Simulation summary

crystal  symmetry  case  functional  remark  computed bandgap [eV]  lab value
niobium phosphide (NbP)  No. 109  (001) biaxial strain, ε = -1%  HSE  doubtful: the step to a band edge, which was taken from another method's bands, may not hold here  0.00  unstrained NbP (I41md): band gap 0 eV (a metal, no gap)
Ge3Si  P-6m2  -  HSE  -  0.73  -
AlN  Fm-3m  +3.6% shear strain between [001] and [110]  HSE06@PBE  -  5.53  unstrained AlN (2H, P63mc): band gap 6.2 eV (direct)
γ-CuI  F-43m  -  GW (G0W0@PBEsol)  -  2.14  band gap 2.95 eV
hydrogen sulfide (H2S)  No. 102  -  LDA  -  4.01  -
Cd5SeTe4  No. 160  (0001) biaxial strain, ε = -0.8%  GGA-PBE  -  0.30  unstrained Cd5SeTe4 (alloy, F-43m): band gap 1.43 eV (photoluminescence)
Cd5MgS3Se3  No. 156  -1.5% equibiaxial strain in (0001), other strain components zero  GGA-PBE  -  0.86  -
Co2Cu3Al5  P4/mmm  -  r²SCAN  -  0.00  -
CdRbSb  No. 129  (001) biaxial strain, ε = -1.2%  rSCAN  -  0.00  -
lanthanum oxyiodide (LaOI)  No. 129  -  HSE06@PBE  doubtful  5.05  band gap 4.82 eV (powder, diffuse reflectance)
wurtzite silicon carbide  -  wurtzite starting geometry  PBE0@PBE  -  3.82  band gap 3.3 eV (2H)
FeCs2AsI  No. 46  -  LDA  -  0.00  -